We ran LDA on Si7C (Amm2) and found that its DOS near E_F (about ±0.2 eV) is 0.091 states/eV per atom.

When Sn2S2SeTe (Pm) is calculated with LDA, the DOS near E_F (about ±0.4 eV) is 0.191 states/eV per atom.

When V2Pd5Pt (I4/mmm) is calculated with PBEsol (remark: not the ground state), the DOS near E_F (about ±0.2 eV) is 1.135 states/eV per atom, the spin polarisation in the vicinity of the Fermi level is 87.17 %, the VRH shear modulus G is 100.9 GPa, the VRH Young's modulus is 263.0 GPa, the single-crystal elastic constant C11 is 380.5 GPa and the single-crystal elastic constant C12 is 115.2 GPa.

We ran r2SCAN+D3(BJ) on W2SnS3Se3 (Cm) (+1.6% isotropic strain within the (001) plane) (remark: without LO-TO splitting) and found that its highest optical phonon frequency at Γ is 381 cm^-1.

We ran r2SCAN-L on ZrTa3Cr8 (P-4m2) and found that its volume is 14 Å³ per atom.

We ran r2SCAN+D3(BJ) on BaZrSi2O7 (C2) (on the lattice of SrZrSi2O7) and found that its wavenumber of the lowest-lying optical phonon at the Brillouin zone centre (negative if imaginary) is -36.27 cm^-1, its average high-frequency dielectric constant is 3.336 and its n_avg (long-wavelength limit, mean over directions) is 1.827.

We ran LDA (VWN) on MnFeAl2 (P4/mmm) (+1% isotropic strain within the (100) plane) and found that its DOS near E_F (about ±0.2 eV) is 0.881 states/eV per atom, its Fermi velocity averaged over the Fermi surface is 2.591 10⁵ m/s, its spin polarisation in the vicinity of the Fermi level is -44.90 % and its largest local spin magnetic moment μ_spin is 2.135 μB.

When V2Zn5Pt (C222) is calculated with PET-OMat-S (machine-learned potential), the volume is 15 Å³ per atom.

When RhIn (P6_3/mmc) is calculated with rSCAN, the volume is 19 Å³ per atom. As measured, RhIn (Pm-3m) has a volume of 16.32 Å³/atom (diffraction).

We ran MACE-MPA-0 (machine-learned potential) on Mg2BeO3 (Cc) and found that its VRH shear modulus G is 64.83 GPa, its VRH Young's modulus is 167.7 GPa, its isotropic Poisson ratio (VRH) is 0.294, its polycrystalline P-wave velocity is 8.841 km s⁻¹, its S-wave velocity of the polycrystalline material is 4.779 km s⁻¹ and its Debye temperature from elastic wave velocities is 729.9 K.

We ran r2SCAN on Cs2ThCl4Br2 (C2/m) and found that its lattice parameter along the a axis is 13.64 angstrom, its unit-cell edge length b is 7.696 angstrom, its c is 6.209 angstrom, its theoretical density is 4.075 g/cm3, its avg. NN distance r_NN is 2.954 angstrom and its angle β between the conventional lattice vectors a and c is 91.29 degrees.

When ZnGa2SeSTe2 (P1) (-3% biaxial strain in the (100) plane, other dimensions held) is calculated with MS2, the calculated VBM–CBM gap is 1.7 eV.